Heusler FeCo2In (Fm-3m) by DFT (PBEsol) (remark: doubtful) => D(E) averaged from about 0.2 eV below to about 0.2 eV above EF 0.330 states/eV per atom, spin polarisation in the vicinity of the Fermi level 26.44 %
RuTeSe (Pmn21, No. 31) by MACE-MPA-0 (machine-learned potential) => volume per atom 21.1 Å^3/atom
Zr2PbSiO8 (I-4m2, No. 119) by MACE-MPA-0 (machine-learned potential) => volume per atom 12.9 Å^3/atom
ordered Cd0.5Hg0.5Se (P-4m2, No. 115), pressurized to 2 GPa by B3LYP => computed energy gap 1.09 eV
MnAl2TiO6 (R3), on the lattice of MnNi2TiO6 by DFT (PBEsol) => mean nearest-neighbour (NN) spacing 1.882 Å, average Al-site bond length (6 nearest neighbors) 1.909 Å
C15 HfZn2 (Fd-3m) by r2SCAN meta-GGA (remark: without LO-TO splitting) => highest optical phonon frequency at Γ 279 cm^-1
Nb2S5 (I4/mmm, No. 139) by DFT (PBEsol) => D(E) averaged from about 0.2 eV below to about 0.2 eV above EF 0.448 states/eV per atom
Sn3Si2GeSe12 (P1, No. 1) by SevenNet-0 (machine-learned potential) => bulk modulus K 18 GPa
RbPbI2Br (Pmmm), at 6 GPa by r2SCAN meta-GGA => volume per atom 35.9 Å^3/atom
cubic double perovskite Sr2NiMoO6, ε_biax = +2% in the (001) plane by PET-OMat-S (machine-learned potential) => strain energy 7.137 meV/atom, mean in-plane normal stress in the tension-positive convention 4.354 GPa
BN (Fmm2), +1.2% uniaxial strain along [100] by rev-vdW-DF2 => unit-cell parameter a 2.543 Å, lattice constant b 6.545 Å, unit cell dimension c 4.333 Å, density 2.286 g/cm3, mean nearest-neighbour (NN) spacing 1.449 Å, d_min(N–first shell) 1.449 Å; vs experimental value: unstrained BN (cubic (borazon), F-43m): density = 3.45 g/cm³ (single crystal)
ramsdellite TiO2 by MACE-MPA-0 (machine-learned potential) => volume per atom 11.9 Å^3/atom; vs experimental value: volume = 11.43 Å³/atom (diffraction)
PbTiCSn (P3m1, No. 156) by rev-vdW-DF2 => volume per atom 21.3 Å^3/atom
YbTiWO6 (P4mm, No. 99) by LDA+U (remark: doubtful) => D(E) averaged from about 0.2 eV below to about 0.2 eV above EF 0.052 states/eV per atom
FeNiO3 (R-3) by PBE+rVV10L => magnetic moment 0.00 Bohr magnetons per atom
Ba3NAs (Pm-3m), +0.5% uniaxial strain along [111] by DFT (PBEsol) (remark: without LO-TO splitting) => highest optical phonon frequency at Γ 118 cm^-1
FeNiB (Amm2, No. 38), under uniaxial strain of +0.5% in the [001] direction by MACE-MPA-0 (machine-learned potential) => strain energy 0.241 meV/atom, σ_uniaxial (tensile > 0) 1.731 GPa
ordered Cd0.5Zn0.5S (P3m1, No. 156), ε = +2% along [0001], all other strain components zero by HSE06@PBE => computed minimum direct energy gap 2.300 eV
Ba8NBi4F (C2/m, No. 12), under uniaxial strain of -0.5% in the [001] direction by DFT-LDA => strain energy 0.188 meV/atom, σ_uniaxial (tensile > 0) -0.329 GPa
ottemannite Sn2S3 (Pnma, No. 62) by rVV10 => volume per atom 24.5 Å^3/atom; vs experimental value: volume = 23.28 Å³/atom (diffraction)
ZrCrN2 (P-3m1, No. 164) by DFT (PBEsol) (remark: not the ground state) => bulk modulus K 239 GPa
Dy8MnAl3 (P63mc, No. 186) by DFT (PBE) => heat of formation -0.19 eV atom⁻¹
ordered Sn0.5Si0.5O2 (Cmmm, No. 65), ε_biax = +0.75% in the (001) plane by PET-OMat-S (machine-learned potential) => strain energy 1.277 meV/atom, mean in-plane normal stress in the tension-positive convention 2.645 GPa
Pb3Ge5 (P3m1, No. 156), lattice fixed to that of Sn3Ge5 by DFT (PBE) => mean nearest-neighbour (NN) spacing 2.597 Å, average Pb-site bond length (4 nearest neighbors) 2.793 Å